With GGA-PBE, we obtain for ordered Mg0.5Zn0.5Se in Cm an electron effective mass of 0.13 m_e.
With GGA-PBEsol, we obtain for ordered Sn0.25Si0.75O2 in Pmmm an electron effective mass of 0.35 m_e.
Calculations on ordered In0.5Ga0.5P in P3m1 (-2.25% biaxial strain in the (10-10) plane, other dimensions held) with GGA-PBE yield an electron effective mass of 0.09 m_e. Experimentally, In0.5Ga0.5P (alloy, F-43m) has an electron mass of 0.092 m_e (film, optically detected cyclotron resonance).
Calculations on ordered MoSe0.75S1.25 in Cm (-2.4% biaxial strain in the (100) plane) with LDA (remark: doubtful) yield an electron effective mass of 0.52 m_e.
Calculations on ordered MgS0.8Te0.2 in I4/m with LDA (remark: doubtful) yield an electron effective mass of 0.30 m_e.
With r2SCAN+rVV10, we obtain for ordered Ga0.6Al0.4N in R3m an electron effective mass of 0.23 m_e.
Calculations on InGa2N3 in I-4m2 (+1% uniaxial strain along [001]) with GGA-PBE yield an electron effective mass of 0.06 m_e.
With GFN1-xTB (tight binding), we obtain for AlB3N4 in Pm (-1% uniaxial strain along [100]) an electron effective mass of 0.57 m_e.